BaBi₂ZrO₆ in #148, at 1.5 GPa / DFT-HSE06 / calculated minimum direct band gap 3.999 eV
pseudobrookite-type aluminum titanate / DFT-PBEsol / calculated minimum direct band gap 3.297 eV
BeZn₄S₅ in #119, -1.2% equibiaxial strain in (001) / r2SCAN+D3(BJ) / calculated minimum direct band gap 3.110 eV
wolframite-type indium vanadate, -3% equibiaxial strain in (001) / DD-RSH-CAM / calculated minimum direct band gap 3.941 eV
MgCdZnSe₃ in #160 / evGW0@PBEsol / calculated minimum direct band gap 2.200 eV
wurtzite CdTe in P63mc / WC / calculated minimum direct band gap 0.690 eV [measured: CdTe (P63mc): band gap = 1.47 eV (film, UV-Vis absorption)]
ordered WS₁.₅Se₀.₅ in #156 / revM11 / calculated minimum direct band gap 5.824 eV
Rb₅CuO₂Te in #123 / mBEEF / calculated minimum direct band gap 1.300 eV
NaYRuH₆ in #216 / B3LYP / calculated minimum direct band gap 4.404 eV
SiBr₂Cl in #12, at 1.5 GPa / HSE06+D3 / calculated minimum direct band gap 5.495 eV
CuAu-type copper gallium diselenide / HISS / calculated minimum direct band gap 1.500 eV [measured: CuGaSe2 (I-42d): band gap = 1.7 eV (experimental value quoted from Samanta)]
K₂FCl in #166 / M06-2X / calculated minimum direct band gap 8.159 eV
K₂CaCdSb₂ in #115, [100] axis strained uniaxially by +2.4% / AM05 / calculated minimum direct band gap 0.717 eV
YTlGeI6 in P312 / SOGGA11-X / calculated minimum direct band gap 5.165 eV
alpha-cristobalite SiO2 in P41212, +2% uniaxial strain along [001] / AM05 / calculated minimum direct band gap 5.701 eV [measured: unstrained SiO2 (P42/mnm): optical gap = 8.75 eV (single crystal, 290 K, optical absorption threshold)]
BeAu2SnS4 in I-4, on the lattice of BeAg2SnS4 / B1WC / calculated minimum direct band gap 0.895 eV